At the revTPSS level, the neutral Li interstitial in magnesium cobalt tungsten oxide (Mg2CoWO6) (space group R3, #146) (calculated in a cell of 40 atoms) shows a theoretical widest gap near the Fermi level of 0.888 eV and a theoretical gap between filled and empty levels of 0.000 eV.
According to DD-PBE0, LiCO2 (space group P2_1/c, #14) has a theoretical widest gap near the Fermi level of 8.301 eV and a theoretical gap between filled and empty levels of 8.301 eV.
At the PBEsol+D3 level, S substituting for O (site 4 of 6) in Al4GeSiO10 (space group Amm2) (1 in 30) shows a theoretical widest gap near the Fermi level of 2.663 eV and a theoretical gap between filled and empty levels of 2.663 eV.
At the hybrid DFT (HSE06) level, Ca6Sn2NF (space group Fm-3m, #225) shows a theoretical widest gap near the Fermi level of 0.611 eV and a theoretical gap between filled and empty levels of 0.611 eV.
At the DFT (r2SCAN) level, BaPb2S3 (space group P-3m1) shows a theoretical widest gap near the Fermi level of 1.562 eV and a theoretical gap between filled and empty levels of 1.562 eV.
At the hybrid DFT (HSE06) level, a substitutional Cl impurity at the Br site in B1 silver(I) bromide (sublattice concentration 1/16) shows a theoretical widest gap near the Fermi level of 2.025 eV and a theoretical gap between filled and empty levels of 2.025 eV. When undoped AgBr (Fm-3m) is measured, the band gap is 2.5 eV (powder, UV-vis diffuse reflectance).
At the DD-RSH-CAM level, a neutral Au antisite on the Mg site in magnesium gold oxide (MgAu2O4) (space group C2/c, #15) (calculated in a cell of 28 atoms) shows a theoretical widest gap near the Fermi level of 2.601 eV, a theoretical gap between filled and empty levels of 2.601 eV, a net spin moment of the cell of 1 μB and a largest spin moment on one atom of 0.599 μB.
According to hybrid DFT (HSE06), AgCu2PS4 (space group I-42m, #121) has a theoretical widest gap near the Fermi level of 2.540 eV and a theoretical gap between filled and empty levels of 2.540 eV.